[HISS] sillimanite (Al2SiO5) in Pnma, Zn substituting for Si, 1 in 4: calculated widest gap near the Fermi level = 4.178 eV, calculated gap between filled and empty levels = 0.537 eV, net spin moment of the cell = 2 μB, largest spin moment on one atom = 0.818 μB; vs experimental value: undoped Al2SiO5 (Pnma): band gap = 9.1 eV (single crystal, XPS valence edge plus core-level electron energy loss onset)
[HSE06] Rb2SbF5 in Cmcm, no. 63: calculated widest gap near the Fermi level = 6.050 eV, calculated gap between filled and empty levels = 6.050 eV
[PBEsol] Rb2HgGeSe4 in I-42m, no. 121: formation energy = -0.69 eV per atom
[BEEF-vdW] PbSn2HgTe4 in P2/m, no. 10: density of states within about 0.4 eV of the Fermi level = 0.361 states/eV per atom
[r2SCAN] Mg2Pt6B in Fm-3m, no. 225: lattice constant a = 8.080 Å
[TM] Zn6S5Se(100) in C2, no. 5, 17.2 Å film: electron affinity = 3.74 eV
[PBEsol] MnPt6Zn5 in Cmmm, no. 65 (remark: not the ground state): lattice constant a = 4.002 Å, lattice constant b = 12.00 Å, lattice constant c = 6.994 Å, density = 15.34 g/cm³, mean distance to the nearest neighbour = 2.652 Å, shortest distance between two atoms = 2.647 Å
[rVV10] Sb2SSeI2 in Pm, no. 6, neutral Se(I) (3-fold site), 24-atom cell: mean outward shift of the defect site's first shell of neighbours = -0.222 Å, largest shift of a host atom = 0.274 Å
[HSE06] Rb2NiBr5(100) in I4mm, no. 107, 7.4 Å film: ionization energy = 7.02 eV
[HISS] La2YRhPd2Sn3 in Amm2, no. 38: density of states within about 0.2 eV of the Fermi level = 0.303 states/eV per atom
[r2SCAN] Mg5Ag4Cu(101) in P4/mmm, no. 123, 12.6 Å film (remark: doubtful): density of states within about 0.2 eV of the Fermi level = 0.298 states/eV per atom
[HSE06+D3] Mg3H4Si2O9 in P31m, no. 157, two-dimensional structure, 1 layer (remark: doubtful): electron affinity = 0.62 eV